In experiments on In6Se7 (P21) at ambient pressure, the volume is 25.55 Å³/atom (diffraction).
Q: What does revPBE+D3(BJ) give for In6Se7 in P21/m (at 6 GPa)?
A: The average volume per atom is 22.7 Å^3/atom.

Task: estimate the HSE06@PBE result for an atomically thin sheet of hafnium oxide.
Answer: calculated minimum direct energy gap 5.169 eV

Task: estimate the MACE-MPA-0 (machine-learned potential) result for Sr2ZrHfO6 in P4mm, tetragonal.
Answer: Voigt–Reuss–Hill shear modulus 61.27 GPa, E_VRH 160.7 GPa, total-energy difference E − E_P4/mmm -2.19 meV per atom, Poisson's ratio from the Hill-averaged bulk and shear moduli 0.311, polycrystalline longitudinal sound velocity 6.023 km/s and aggregate shear-wave velocity V_S 3.152 km/s

Q: What does PBEsol give for Sr2ZrTiO6 in Amm2, orthorhombic?
A: The electron effective mass m* is 0.64 m_e.

When GaAgTe2 (I-42d) is measured, the volume is 29.51 Å³/atom (diffraction).
Q: What does r2SCAN give for GaAgTe2 in P-42_1m, tetragonal?
A: The average volume per atom is 26.4 Å^3/atom.

Q: What does PBEsol give for SnGeSi2O8 in Immm, orthorhombic?
A: The electron effective mass m* is 0.30 m_e.

Q: What does vdW-DF2 give for cubic antiperovskite MgCNi3?
A: The D(E) averaged from about 0.2 eV below to about 0.2 eV above E_F is 0.889 states/eV per atom.

Q: What does r2SCAN give for a sheet of Sn2SSe3?
A: The VBM depth below vacuum is 6.38 eV.

Task: estimate the r2SCAN result for double perovskite Cs2InSbBr6 (ε_biax = -2% in the (111) plane).
Answer: average volume per atom 39.2 Å^3/atom

Task: estimate the HSE06 result for Ti2Si3C5 in P3m1, trigonal (uniaxial [0001] strain of +1%, laterally clamped).
Answer: calculated bandgap energy 1.89 eV

Q: What does r2SCAN give for In3BN4 in Pm?
A: The ⟨d⟩ from the B site to its 4 NNs is 1.756 Å.

Task: estimate the PBEsol result for YInSnMoS8 in I-4m2, tetragonal (in the unit cell of YInGeMoS8).
Answer: average nearest-neighbor distance 2.339 Å and ⟨d⟩ from the Sn site to its 4 NNs 2.398 Å

Q: What does r²SCAN+D3(BJ) give for YSc2Ga2N5 in Imm2 (-0.8% uniaxial strain along [001])?
A: The electron effective mass m* is 0.36 m_e.

Task: estimate the PBE result for GeSi2C3 in Imm2.
Answer: average volume per atom 11.3 Å^3/atom

Q: What does LDA give for an atomically thin sheet of Ge2PBr?
A: The conduction band minimum below the vacuum level is 4.65 eV.

Task: estimate the PBE result for SrPbP in P-6m2, hexagonal.
Answer: average volume per atom 30.0 Å^3/atom